Calculations on BaCr2O5 (Pmmn) with r²SCAN (remark: doubtful) yield a me* of 5.39 m_e. Calculations on W5As4 (I4/m) (using the W5P4 cell parameters) with r²SCAN yield an average nearest-neighbor distance ⟨dNN⟩ of 2.466 Å and an average distance from the As site to its 6 nearest neighbors of 2.577 Å. Calculations on ZnHg5S2Te4 (P3m1) with GGA-PBEsol yield a polycrystalline shear modulus in the Voigt-Reuss-Hill approximation of 15.13 GPa, a polycrystalline Young's modulus (Hill) of 40.96 GPa, an elastic stiffness coefficient c11 of 70.96 GPa, an elastic stiffness coefficient c12 of 35.37 GPa, an elastic stiffness coefficient c13 of 32.04 GPa and an elastic stiffness coefficient c33 of 79.81 GPa. Calculations on MnNi2Bi3S6 (C2/m) with MACE-MPA-0 (machine-learned potential) yield a minimum optical phonon frequency ω_min at the Γ point (imaginary modes negative) of 38.28 1/cm. Calculations on PtAg3 (I4/mmm) with r²SCAN yield an electronic density of states near the Fermi level (within about 0.2 eV) of 0.263 states/eV per atom, an average Fermi velocity of 10.21 10⁵ m/s, a polycrystalline shear modulus in the Voigt-Reuss-Hill approximation of 38.61 GPa, a polycrystalline Young's modulus (Hill) of 105.8 GPa, an elastic stiffness coefficient c11 of 167.7 GPa and an elastic stiffness coefficient c12 of 114.1 GPa. With GGA-PBEsol, we obtain for CuNbO3 (C2/m) a calculated smallest direct gap of 1.157 eV. Measurements on CuNbO3 (C2/m) find a smallest direct gap of 2.09 eV (powder, diffuse reflectance). With HSE, we obtain for ZrPt6Al (P4/mmm) an electronic density of states near the Fermi level (within about 0.2 eV) of 0.350 states/eV per atom, a polycrystalline shear modulus in the Voigt-Reuss-Hill approximation of 91.33 GPa, a polycrystalline Young's modulus (Hill) of 243.5 GPa, an elastic stiffness coefficient c11 of 320.9 GPa, an elastic stiffness coefficient c12 of 195.1 GPa and an elastic stiffness coefficient c13 of 208.1 GPa. With r²SCAN, we obtain for CsMg2Cd2As3 (P4mm) a calculated smallest direct gap of 1.337 eV. With GGA-PBEsol, we obtain for Ru2Co11NiZn2 (I4/mmm) (biaxial ε∥ = +1%, (001) plane) a perpendicular strain ε⊥ along the (001) normal of -1.210 %. Calculations on Ta2Nb3Hg (Cmmm) with MACE-MPA-0 (machine-learned potential) yield a minimum optical phonon frequency ω_min at the Γ point (imaginary modes negative) of 60.34 1/cm. Calculations on Ge4Si5C3 (Pm) (P = 8 GPa) with r²SCAN yield a lattice parameter along the a axis of 6.056 Å, a lattice constant b of 3.482 Å, a cell length c of 8.541 Å, a calculated density of 4.306 g/cm³, an average nearest-neighbor distance ⟨dNN⟩ of 2.011 Å and a distance from carbon to the closest atom in its first coordination shell of 1.879 Å. Calculations on Sr2PdGa3 (P-6m2) with PET-MAD-S 1.6 (machine-learned potential) (remark: without LO-TO splitting) yield a highest optical phonon frequency at Γ of 219 1/cm. With HSE, we obtain for ZrTiWTe6 (P-31m) a calculated band gap Eg of 0.0 eV. With rVV10, we obtain for C8H9N3O2Se2 (P-1) a bulk modulus B of 15 GPa. With DFT-LDA, we obtain for VPt4 (C2/m) an electronic density of states near the Fermi level (within about 0.4 eV) of 1.136 states/eV per atom. With r²SCAN, we obtain for Rb2GeBr4 (I4/mmm) a volume per atom of 37 Å³ per atom.